DFT results

Ag2ZnSiO4 (P2/c) by r2SCAN => cell volume per atom 13.4 A^3/atom [experiment: Ag2ZnSiO4 (Pc): volume = 12.98 Å³/atom (diffraction)]
Ca4Mg3H14 (P-62m) by r2SCAN+rVV10 => cell volume per atom 10.8 A^3/atom
V6IrSi (Pm-3) by r2SCAN => cell volume per atom 13.1 A^3/atom
Sr2(BH4)I3 (P3m1) by LDA => cell volume per atom 22.6 A^3/atom
PrCoO3 (R-3c) by r2SCAN => cell volume per atom 10.8 A^3/atom [experiment: PrCoO3 (Pm-3m): volume = 10.80 Å³/atom (diffraction)]
Sr2CoTaO6 (Fm-3m) by r2SCAN+U => cell volume per atom 11.7 A^3/atom
Se5S (C2/c) by rev-vdW-DF2 => cell volume per atom 24.4 A^3/atom
TaNb4Sb2Te2 (Cm) by r2SCAN+rVV10 => cell volume per atom 21.5 A^3/atom
LuCuTe2 (P2/m) by r2SCAN+rVV10 => cell volume per atom 26.6 A^3/atom
Na2GeTe3 (Cmc21) by r2SCAN+rVV10 => cell volume per atom 35.9 A^3/atom
Ca2MgNi3N3 (Amm2) by r2SCAN => cell volume per atom 14.3 A^3/atom
InHfTaN4 (Ima2) by r2SCAN => cell volume per atom 13.1 A^3/atom
Ti2B2C (R-3m) by r2SCAN => cell volume per atom 9.2 A^3/atom
K2MgF4 (I4/mmm) by r2SCAN+rVV10 => cell volume per atom 14.4 A^3/atom
BiBrCl2 (Pnma) by r2SCAN+rVV10 => cell volume per atom 27.9 A^3/atom
MoSi2P4 (P63/mmc) by r2SCAN+rVV10 => cell volume per atom 18.6 A^3/atom